Calculations on C₁₂H₁₂HoNaO₁₂ (C222₁, no. 20) with HSE06 (remark: 4f levels left out) yield a calculated band gap Eg of 3.76 eV.
Calculations on CsPbMnCl₆ (P1, no. 1) with r²SCAN+U+rVV10 yield a calculated band gap Eg of 0.80 eV.
Calculations on C₁₂H₅Cl₂F₄Hg₂NO₂ (P2₁, no. 4) with r²SCAN+rVV10 yield a calculated band gap Eg of 2.77 eV.
Calculations on K₂Li₂PaSe₄ (C2/m, no. 12) with HSE06 yield a calculated band gap Eg of 2.24 eV.
Calculations on TaO₂ (tantalum dioxide) (I4₁/a, no. 88) with GW (G0W0 from r²SCAN) yield a calculated band gap Eg of 0.91 eV. Experiment gives TaO2 (P42/mnm) a band gap of 0.3 eV (film, spectroscopic ellipsometry).
With r2SCAN, we obtain for Mg2Ga4Sn (P-1) a calculated band gap Eg of 0.00 eV.
Calculations on Ca2YHfP4 (P2/m) with r2SCAN yield a calculated band gap Eg of 0.00 eV.
Calculations on K₂Pb(SeO₃)₂ (R3̄m, no. 166) with HSE06 yield a calculated band gap Eg of 4.40 eV.
Calculations on Ag₆Si₂O₇ (silver pyrosilicate) (P2₁, no. 4) with r2SCAN yield a calculated band gap Eg of 0.57 eV.
Calculations on Li5VO(PO4)2 (Ibam) with HSE06 yield a calculated band gap Eg of 3.07 eV.
Calculations on CdGa₂I₂Br₂ (C2/m, no. 12) with HSE06 yield a calculated band gap Eg of 2.55 eV.
With HSE06, we obtain for CeCdBr₆ (C2/m, no. 12) a calculated band gap Eg of 2.30 eV.